According to PBE+U, GdNi4C [P6/mmm] has a cell volume per atom of 12.4 Å³/atom.
According to PBE+D3(BJ), ordered AlTe0.5Se0.25S0.25 [P3m1, trigonal] has a cell volume per atom of 26.6 Å³/atom.
At the PET-MAD-S 1.6 (machine-learned potential) level, Ga3SbAs2 [P3m1, trigonal] shows a cell volume per atom of 24.8 Å³/atom.
At the PET-MAD-S 1.6 (machine-learned potential) level, Y2InGaS6 [P-6m2] (at 1.5 GPa) shows a cell volume per atom of 23.2 Å³/atom.
At the PBE+U level, AgCuMn2O4 [P63/mmc] shows a cell volume per atom of 12.7 Å³/atom.
According to GFN1-xTB (tight binding), NbSi5C6 [P3m1, trigonal] (-1.6% biaxial strain in the (0001) plane) has a cell volume per atom of 11.4 Å³/atom.
At the LDA level, W3Nb3PtAg [Pmmm, orthorhombic] shows a cell volume per atom of 16.1 Å³/atom.
At the RPBE level, rock-salt hafnium nitride [Fm-3m, cubic] shows a cell volume per atom of 11.9 Å³/atom. When it is measured, the volume is 11.53 Å³/atom (diffraction).
According to PBEsol, Heusler LuCu2In (at 15 GPa) has a cell volume per atom of 15.0 Å³/atom. In the lab, LuCu2In (Fm-3m) at ambient pressure shows a volume of 17.24 Å³/atom (diffraction).
According to LDA, gallium selenide [C2/m, monoclinic] (remark: doubtful: it relaxed to a cell whose proportions differ from the given one's by over 8%) has a cell volume per atom of 23.3 Å³/atom. As measured, GaSe (P63/mmc) has a volume of 24.13 Å³/atom (diffraction).
According to PET-OMat-S (machine-learned potential), Pb4C3Ge [P-4m2] (at 2 GPa) has a cell volume per atom of 21.8 Å³/atom.
According to MACE-MPA-0 (machine-learned potential), RuCoAl2 [Fm-3m] has a cell volume per atom of 12.6 Å³/atom.